Crystal & Space group & System & experimental value & Theory & V/N [A^3/atom] \\
\hline
Sc3HfZr2Ru6 & Immm & - & - & DFT-PBEsol & 16.3 \\
Nb6AlSn & Pm-3 & - & - & PET-MAD-S 1.6 (machine-learned potential) & 18.2 \\
Ba2BeN2 & I4/mmm & - & - & DFT-PBEsol & 19.8 \\
CrMoCo8 & P4/m & - & - & PET-OMat-S (machine-learned potential) & 11.2 \\
ScCu4Al & F-43m & - & - & WC & 13.5 \\
BiAlO3 & Cm & - & - & DFT-PBEsol & 11.8 \\
Pd2Ga2Ge & P-3m1 & - & - & vdW-DF3-opt2 & 16.7 \\
MgCd2O3 & Immm & - & - & DFT-r2SCAN & 12.0 \\
Ir2Ni & P-3m1 & uniaxially strained by -2% along [11-20] & - & DFT-HSE06 & 13.3 \\
Cs2LiInCl6 & Fm-3m & - & Cs2LiInCl6 (R-3m): volume = 28.02 Å³/atom (diffraction) & PET-OMat-S+D3(BJ) (machine-learned potential) & 27.4 \\
fcc iridium & Fm-3m & biaxially strained by -1.6% in the (111) plane & unstrained Ir (Fm-3m): volume = 14.15 Å³/atom (diffraction) & MEAM (force field) & 13.8 \\
NiCu2 & P-3m1 & - & - & CHGNet 0.3.0 (machine-learned potential) & 11.4 \\